tetragonal Rb₂NaAuO [P4/mmm, tetragonal] was studied in HSE06, where its calculated Eg^dir equals 1.761 eV.

cubic ScPtP [F-43m, cubic] was studied in TM, where its calculated Eg^dir equals 0.280 eV.

Within rev-vdW-DF2, monoclinic TlAlPAs [Cc, monoclinic] is found to have a calculated Eg^dir of 0.205 eV.

Within HSE12, monoclinic TeO₂ [C2, monoclinic] is found to have a calculated Eg^dir of 4.243 eV. Measurements on TeO2 (alpha-TeO2 (paratellurite), P41212) find a smallest direct gap of 3.79 eV (powder, diffuse reflectance spectroscopy).

Within LC-ωPBE+SOC, rhombohedral TlAsS₂ [R3m, rhombohedral] is found to have a calculated Eg^dir of 5.773 eV. Measurements on TlAsS2 (lorandite, P21/c) find a band gap of 1.8 eV.

Within HSE06, monoclinic LuTaO₄ [P2/c, monoclinic] (+2.4% uniaxial strain along [010], other dimensions held) is found to have a calculated Eg^dir of 6.158 eV, an elastic strain energy of 3.703 meV atom⁻¹ and a uniaxial normal stress (compression negative) of 4.059 GPa.

Ag2ZnTiTe4 [I-4] was studied in BEEF-vdW, where its calculated Eg^dir equals 0.901 eV.

Within HSE06, monoclinic InB₃N₄ [Cm, monoclinic] is found to have a calculated Eg^dir of 1.878 eV.

Within DSH, monoclinic C₂H₆Zn [P2₁/c, monoclinic] (at 1.5 GPa) is found to have a calculated Eg^dir of 7.240 eV.

Li2RaPbSe4 [I-42m] (on the lattice of Li2RaGeSe4) was studied in HISS, where its calculated Eg^dir equals 2.055 eV.

trigonal TiSi₂C₃ [P3m1, trigonal] was studied in HSE06, where its calculated Eg^dir equals 2.062 eV.

Within PBEsol, rhombohedral YInS₂ [R-3m, rhombohedral] (on the lattice of YInSe2) is found to have a calculated Eg^dir of 2.024 eV.

Within BEEF-vdW, In4SSeTe4 [Pm] (remark: doubtful: the gap is so narrow that the bands may be crossed or inverted) is found to have a calculated Eg^dir of 0.048 eV.

Within mBJ, cubic KZnF₃ is found to have a calculated Eg^dir of 8.976 eV.

Within r2SCAN, GeBiTe3 [R-3] (+4.5% uniaxial strain along [1-100], other dimensions held) is found to have a calculated Eg^dir of 0.529 eV.

Within PBEsol, trigonal Al₂BP₃ [P3m1, trigonal] is found to have a calculated Eg^dir of 1.206 eV.

Within HSE06, Zn4SSe3 [I-42m] (+2% uniaxial strain along [001]) is found to have a calculated Eg^dir of 2.555 eV.

Within r²SCANh, orthorhombic SiS₂ [Pnnm, orthorhombic] is found to have a calculated Eg^dir of 2.059 eV.

trigonal CsCdTlCl₆ [P312, trigonal] (-0.75% biaxial strain in the (0001) plane) was studied in r²SCAN+rVV10, where its calculated Eg^dir equals 2.932 eV.

Within DD-RSH-CAM, AlB5N6 [P3m1] (at 2.5 GPa) is found to have a calculated Eg^dir of 7.213 eV.

rhombohedral Ga₂AlBAs₄ [R3m, rhombohedral] was studied in r²SCAN0+SOC, where its calculated Eg^dir equals 1.567 eV.

Within M11-L, rhombohedral KLiNb₂O₆ [R3m, rhombohedral] is found to have a calculated Eg^dir of 2.983 eV.

Within HSE06+D3(BJ), trigonal HfSSe [P3m1, trigonal] (at 2 GPa) is found to have a calculated Eg^dir of 1.740 eV.

Within r²SCANh, cubic perovskite CsYbCl₃ (+2.4% uniaxial strain along [110], other dimensions held) is found to have a calculated Eg^dir of 2.224 eV.